Calculated properties

PET-OMat-S (machine-learned potential) run on Sb3Te2 (R-3m) (remark: doubtful: it relaxed to a cell whose proportions differ from the given one's by over 8%) finished: volume per atom = 32.3 Å³/atom
HSE06 run on CaCdSi2O6 (P4/mmm), 2 + 2 superlattice finished: volume per atom = 9.1 Å³/atom
SevenNet-0 (machine-learned potential) run on AgAuCu2Co2Sn2 (Pmmm), 2 + 2 superlattice (remark: doubtful: it relaxed to a cell whose proportions differ from the given one's by over 8%) finished: volume per atom = 15.5 Å³/atom
HSE06 run on ZrPtSi2 (Cmcm) finished: volume per atom = 16.3 Å³/atom
r2SCAN run on Mg2Cd2Hg2S4TeSe (Cm), 1 + 1 superlattice finished: volume per atom = 26.8 Å³/atom
r2SCAN run on Hf2Cu2SnSiP2 (P-4m2) finished: volume per atom = 16.0 Å³/atom
PBEsol run on Fe3AlSiGe (P4/mmm), 1 + 1 superlattice finished: volume per atom = 11.1 Å³/atom
HSE06 run on Hf4ZrTiN2 (Cmmm), 2 + 2 superlattice finished: volume per atom = 17.1 Å³/atom
PBEsol run on FrKAg2Te2 (P-3m1) finished: volume per atom = 33.9 Å³/atom
PET-OMat-S (machine-learned potential) run on Fe4Co2SiGe (Pmn2_1), 2 + 2 superlattice finished: volume per atom = 11.4 Å³/atom
PBEsol run on B31 rhodium germanide finished: volume per atom = 14.8 Å³/atom; vs measured: volume 15.01 Å³/atom (diffraction)
MACE-MPA-0 (machine-learned potential) run on LiTaO2 (P63/mmc) finished: volume per atom = 9.9 Å³/atom
PET-MAD-S 1.6 (machine-learned potential) run on Hf4CN2 (I-4m2) finished: volume per atom = 13.5 Å³/atom
MACE-MPA-0 (machine-learned potential) run on TaNbRu2Co2Al2 (P-4m2), 1 + 1 superlattice finished: volume per atom = 14.0 Å³/atom
HSE06 run on SnSeS (I2_12_12_1), 1 + 1 superlattice (remark: doubtful: two programs disagree under PBEsol) finished: volume per atom = 31.7 Å³/atom
LDA run on BiSbNb2O8 (Cm), 1 + 1 superlattice finished: volume per atom = 13.2 Å³/atom
rMS-RPBEl run on RhPtAg (P2/c), 2 + 2 superlattice finished: volume per atom = 15.1 Å³/atom
HISS run on Pd3Pt3Cu4 (P2/c), 2 + 2 superlattice finished: volume per atom = 13.9 Å³/atom
EAM (force field) run on Ti2TaWMo2Co2 (Pmm2), 1 + 1 superlattice (remark: doubtful: it relaxed to a cell whose proportions differ from the given one's by over 8%) finished: volume per atom = 15.5 Å³/atom
r2SCAN run on Cr2TiTe2Se2 (P2_1/m), 2 + 2 superlattice finished: volume per atom = 22.8 Å³/atom
r2SCAN run on 4H-ZnS (P63mc) finished: volume per atom = 19.6 Å³/atom; vs measured: volume 19.81 Å³/atom (4-layer polytype, diffraction)
MACE-MPA-0 (machine-learned potential) run on Cr2Mn3Al (P4/mmm) finished: volume per atom = 11.8 Å³/atom
HSE06 run on BaSrCu2Si4 (Amm2), 1 + 1 superlattice finished: volume per atom = 20.3 Å³/atom
PET-OMat-S (machine-learned potential) run on TaNbFe4Pt2 (P4/mmm), 2 + 2 superlattice finished: volume per atom = 13.9 Å³/atom
PET-OMat-S (machine-learned potential) run on NaCuBrI (P3m1) finished: volume per atom = 31.7 Å³/atom
HSE12s run on Fr2ZnCdAs2 (P-6m2), 1 + 1 superlattice finished: volume per atom = 34.6 Å³/atom
r2SCAN run on CoSeS (Pmn2_1) finished: volume per atom = 15.8 Å³/atom
HSE06 run on Zn2SiGeP2Sb2 (P1), 1 + 1 superlattice finished: volume per atom = 23.4 Å³/atom
HSE06 run on BaCaZrPbO6 (C2/m), 2 + 2 superlattice finished: volume per atom = 14.3 Å³/atom
r2SCAN run on Ti2TaMoGeSi (P4mm), 1 + 1 superlattice finished: volume per atom = 15.5 Å³/atom
SevenNet-0 (machine-learned potential) run on Mg2TiVIr2Zn2 (P-4m2), 1 + 1 superlattice finished: volume per atom = 15.2 Å³/atom
PBEsol run on TaNbRu2Co2Pt2 (Pmmm), 2 + 2 superlattice finished: volume per atom = 13.7 Å³/atom